DFT results

YAl₂N₃ [P3m1, #156]; HSE06; theoretical smallest valence-to-conduction band gap at the same k-point: 3.855 eV
1T-HfS₂, -1% uniaxial strain along [11-20]; PET-OMat-S+D3(BJ) (machine-learned potential); V/N: 21.4 Å3/atom
Pb2ZrTiO6 [R3m], -3% uniaxial strain along [0001]; PET-MAD-S 1.6 (machine-learned potential); E_strained − E_unstrained: 6.699 meV per atom; uniaxial stress (+ tensile, − compressive): -5.305 GPa
FeNi₃B₂ [Fmm2, #42], -0.75% biaxial strain in the (100) plane; PBE; lattice parameter along the a axis: 4.254 Å; b-axis length: 7.072 Å; unit cell dimension c: 7.017 Å; crystallographic density Dx: 7.977 g cm⁻³; mean nearest-neighbor separation: 2.131 Å; shortest B nearest-neighbour distance: 2.125 Å
Zr3C [P6322]; SevenNet-l3i5 (machine-learned potential); V/N: 19.3 Å3/atom
Al₂PAs [R3m, #160]; GFN1-xTB (tight binding); lowest zone-center optical phonon frequency (negative if imaginary): 66.89 1/cm
In₂AlP₂As [P3m1, #156]; SevenNet-0 (machine-learned potential); formation energy per atom: -0.33 eV per atom
Zn7S6Se [Imm2], -1.5% biaxial strain in the (001) plane; LDA; hole effective mass (harmonic mean over directions): 0.410 m0; E_strained − E_unstrained: 2.446 meV per atom; direction-averaged in-plane stress σip (positive for tension): -1.400 GPa
KYO₂ [R-3m, #166]; HSE06@PBE; theoretical band gap: 5.70 eV
wurtzite ZnS [P63mc], -3% uniaxial strain along [11-20], other dimensions held; r2SCAN; theoretical band gap: 2.81 eV; vs expt.: unstrained ZnS (P63mc): band gap = 3.87 eV
ZnSiN₂ [P3m1, #156], +1.6% uniaxial strain along [1-100]; PBEsol; theoretical band gap: 0.62 eV
Sn2Si3Ge5 [I-4m2], -2.4% uniaxial strain along [110]; MS2; theoretical band gap: 0.27 eV